| Compound | Space group | Case | Theory | Remark | Atomic volume [Å3/atom] | experiment |
|---|---|---|---|---|---|---|
| Ni2Cu2AlIn | P3m1 | 1 + 1 superlattice | PW91 | - | 14.1 | - |
| CNNb₂ | #25 | - | MACE-MPA-0 (machine-learned potential) | - | 11.3 | - |
| Al6SnAu | P4/mmm | 1 + 1 superlattice | PET-OMat-S (machine-learned potential) | - | 18.1 | - |
| GaIn₃Se₂Te₂ | #156 | - | rev-vdW-DF2 | - | 31.8 | - |
| MoS₂Se₂W | #187 | m/n superlattice, m = 2, n = 2 | GFN1-xTB (tight binding) | doubtful: it relaxed to a cell whose proportions differ from the given one's by over 8% | 18.2 | - |
| CuAu-ordered In₀.₅Ga₀.₅Sb | - | - | PET-OMat-S (machine-learned potential) | - | 33.2 | - |
| N₂NbSeY | #187 | - | PBEsol | - | 15.3 | - |
| AgK₂P | #63 | - | PET-OMAD-S (machine-learned potential) | - | 27.3 | volume = 28.14 Å³/atom (diffraction) |
| LiCuF2 | P63/mmc | - | PBEsol | - | 9.2 | - |
| SnPbSTe | Pm | 1 + 1 superlattice | MACE-MPA-0 (machine-learned potential) | - | 32.5 | - |
| AsBa₂Br₂P | #7 | m/n superlattice, m = 4, n = 4 | PBEsol | - | 32.3 | - |
| ordered Ba₀.₅Sr₀.₅F₂ | #129 | m/n superlattice, m = 2, n = 2 | PET-MAD-S 1.6+D3(BJ) (machine-learned potential) | - | 17.8 | - |
| C₂MoTi₂W | #156 | m/n superlattice, m = 1, n = 1 | MACE-MPA-0 (machine-learned potential) | - | 12.4 | - |
| Rh (elemental rhodium) | - | - | MACE-MPA-0 (machine-learned potential) | - | 14.1 | volume = 13.75 Å³/atom (diffraction) |
| KNb₂O₆Rb | #28 | m/n superlattice, m = 2, n = 2 | PBE | - | 16.3 | - |
| CdHgTe₄Zn₂ | #156 | m/n superlattice, m = 1, n = 1 | MACE-MPA-0 (machine-learned potential) | - | 33.2 | - |